Simulation summary

Q: What does HSE06@PBE give for the (110) surface of NbNO in I41md (8.4 Å film)?
A: The calculated energy gap is 3.12 eV.
As measured, NbNO (P21/c) has a band gap of 2.1 eV (film).

Task: estimate the DFT-r2SCAN result for the dhcp Co (0001) surface (d_slab = 13.9 Å).
Answer: WF 5.11 eV
Experimentally, Co (hcp, P63/mmc) has a work function of 5.1 eV ((0001) face, 300 K, photoemission).

Q: What does DFT-PBEsol give for a neutral vacant nitrogen site (site 3 of 4) in Nb₄WCN₄ in No. 156 (40-atom simulation cell, with respect to the elemental phases)?
A: The defect formation energy is 3.73 eV.

Q: What does PBE+D3(BJ) give for a sheet of WSeTe in Pnma (2 layers)?
A: The electron affinity χ is 3.67 eV.